Simulation summary

According to r2SCAN, Ti₂NSb (space group P6₃/mmc, #194) has an a-axis lattice constant of 3.254 Å, a lattice constant c of 12.66 Å, a ρ of 6.625 g/cc, a mean nearest-neighbour (NN) spacing of 2.313 Å and a minimum atomic pair distance r_min of 2.129 Å. According to r2SCAN, a substitutional cobalt impurity at the nickel site in Ag₃Cu₂NiSn₂ (space group P4̄m2, #115) (sublattice concentration 1/4) has an a-axis lattice constant of 3.936 Å, a lattice constant c of 8.339 Å, a mean distance between the dopant and its 12 nearest neighbours of 2.780 Å and a change in average atomic volume of -0.102 %. In the lab, ScSe (Fm-3m) shows a = 5.437 Å (diffraction). At the r2SCAN level, NaCl-type scandium monoselenide shows an a-axis lattice constant of 5.461 Å, a ρ of 5.054 g/cc, a mean nearest-neighbour (NN) spacing of 2.731 Å and a minimum atomic pair distance r_min of 2.731 Å. According to r2SCAN, Co substituting for Zn (12-fold site) in Hf3Zn3N (space group Fd-3m) (1 in 12) has an a-axis lattice constant of 11.91 Å, a mean distance between the dopant and its 12 nearest neighbours of 2.788 Å and a change in average atomic volume of -0.781 %.